First-principles data

At the revTPSS level, rhombohedral La2YAlO6 (R-3) (remark: doubtful: it includes the strain energy of another functional's geometry) shows an E_form of -3.38 eV per atom.

According to AM05, tetragonal Hg3Se2 (P-42_1m) (remark: doubtful: it includes the strain energy of another functional's geometry) has an E_form of -0.01 eV per atom.

At the GGA-PBEsol level, hexagonal HfTaAl3C4 (P-6m2) shows an E_form of -0.42 eV per atom.

According to GGA-PBEsol, rhombohedral IrPb (R-3m) has an E_form of 0.62 eV per atom.

At the r2SCAN+rVV10 level, orthorhombic InB5P6 (Amm2) shows an E_form of 0.21 eV per atom.

At the vdW-DF-C09 level, monoclinic GaSb3SeTe5 (Pm) shows an E_form of -0.18 eV per atom.

At the WC level, rhombohedral PbBi (R-3m) (remark: doubtful: it includes the strain energy of another functional's geometry) shows an E_form of 0.05 eV per atom.

At the SevenNet-l3i5 (machine-learned potential) level, orthorhombic InCuSe (Cmme) shows an E_form of 0.01 eV per atom.

At the r²SCAN level, TaNb2N3 (Amm2) shows an E_form of -1.34 eV per atom.

At the PET-OMAD-S (machine-learned potential) level, monoclinic Sc2AsN (Cm) shows an E_form of -1.38 eV per atom.

According to PET-OMat-S (machine-learned potential), tetragonal Li2VS2 (P-4m2) has an E_form of -0.96 eV per atom.

According to PET-OMAD-S (machine-learned potential), tetragonal Ge3Si (P-4m2) has an E_form of 0.01 eV per atom.

According to r²SCAN, InAl5N5As (P3m1) has an E_form of -1.00 eV per atom.

At the r²SCAN level, hexagonal SnGe3 (P-6m2) shows an E_form of 0.06 eV per atom.

At the DFT-LDA level, cubic Mg2Ni (Fm-3m) shows an E_form of 0.06 eV per atom. In the lab, Mg2Ni (P6222) shows a formation enthalpy of -39.57 kJ/mol, or -0.1367 eV/atom (calorimetry).

According to DFT-LDA, cubic CdSc2O4 (Fd-3m) (remark: doubtful: it includes the strain energy of another functional's geometry) has an E_form of -3.13 eV per atom.